Calculated properties

r2SCAN run on Na2CdCl4 (C2/m) finished: volume = 23.6 Å³ per atom
PBEsol run on La5AgS8 (I-4) finished: volume = 22.5 Å³ per atom
MACE-MPA-0 (machine-learned potential) run on CuAgP2O4 (P1) finished: volume = 15.7 Å³ per atom
MACE-MPA-0 (machine-learned potential) run on Cd2SnMgO4 (Imm2) finished: volume = 18.2 Å³ per atom
PBEsol run on YAuSnS3 (Cmcm) finished: volume = 23.4 Å³ per atom
PET-OMat-S (machine-learned potential) run on MoRuCo4 (F-43m) finished: volume = 12.0 Å³ per atom
rVV10 run on C4H4FN3O (P21/c), at 4 GPa finished: volume = 8.0 Å³ per atom [measured: C4H4FN3O (P21/c) at ambient pressure: volume = 9.46 Å³/atom (150 K, diffraction)]
PBEsol run on CaV4O10 (Pmm2), spins alternating (100) planes finished: volume = 12.8 Å³ per atom
rev-vdW-DF2 run on LaPd (P63/mmc) finished: volume = 27.2 Å³ per atom
rev-vdW-DF2 run on Ag2As2SeS (Pc) finished: volume = 21.2 Å³ per atom
PET-OMat-S (machine-learned potential) run on TiMo3W2PtCu (Pm) finished: volume = 15.4 Å³ per atom
r2SCAN run on Ga2PAs (Cm), +3% biaxial strain in the (010) plane finished: volume = 22.5 Å³ per atom
PBEsol run on GdScCu4 (Pnnm) finished: volume = 16.2 Å³ per atom
MACE-MPA-0 (machine-learned potential) run on Ti3IrCo2 (P-3m1) finished: volume = 14.0 Å³ per atom
r2SCAN run on Ta3Rh (Cmcm) finished: volume = 16.8 Å³ per atom
PET-OMat-S+D3(BJ) (machine-learned potential) run on SnSSe (P63mc), +1% biaxial strain in the (0001) plane finished: volume = 24.5 Å³ per atom
rev-vdW-DF2 run on cyclododecasulfur (S), +1.5% biaxial strain in the (001) plane finished: volume = 25.9 Å³ per atom [measured: unstrained S (Pnnm): volume = 26.05 Å³/atom (diffraction)]
r2SCAN run on TiAgSi2 (P4/nmm) finished: volume = 15.2 Å³ per atom
PBEsol run on TiNb15 (Pm-3m), +0.8% biaxial strain in the (110) plane finished: volume = 17.5 Å³ per atom
PBEsol run on Mo3Ru2Cu3 (R32) finished: volume = 13.6 Å³ per atom
PBEsol run on PdNi3Sn3 (Cm) finished: volume = 16.5 Å³ per atom
r2SCAN run on Nb4Mo (R-3m) finished: volume = 17.4 Å³ per atom
PET-MAD-S 1.6 (machine-learned potential) run on MgZr2Pt9 (P4/mmm), +2% biaxial strain in the (110) plane finished: volume = 16.4 Å³ per atom
vdW-DF run on N3Cl (Cmc21), at 1 GPa finished: volume = 17.3 Å³ per atom
PET-MAD-S 1.6 (machine-learned potential) run on Zn2Si2PSb2As (P1) finished: volume = 23.7 Å³ per atom
r2SCAN run on Ag2CuAl5 (Cmmm) finished: volume = 15.6 Å³ per atom
PBEsol run on BaSe2Mo2O11 (Cmc21), +1.5% biaxial strain in the (010) plane finished: volume = 15.5 Å³ per atom
HSE06 run on ZrGeO4 (P4/nbm), +1% biaxial strain in the (001) plane finished: volume = 10.4 Å³ per atom [measured: unstrained ZrGeO4 (I41/a): volume = 10.41 Å³/atom (diffraction)]
r2SCAN+D3(BJ) run on Ga2Te2ClBr (P-1), P-1 order with 50% unlike pairs finished: volume = 32.0 Å³ per atom
MEAM (force field) run on MnNi5Fe2 (I4/mmm), -1% biaxial strain in the (001) plane finished: volume = 11.3 Å³ per atom
SevenNet-l3i5 (machine-learned potential) run on UCu2Si2 (I4/mmm) finished: volume = 15.5 Å³ per atom [measured: volume = 15.75 Å³/atom (diffraction)]
PBEsol run on V2PdSi2 (P4/mbm), -2.25% biaxial strain in the (001) plane finished: volume = 13.0 Å³ per atom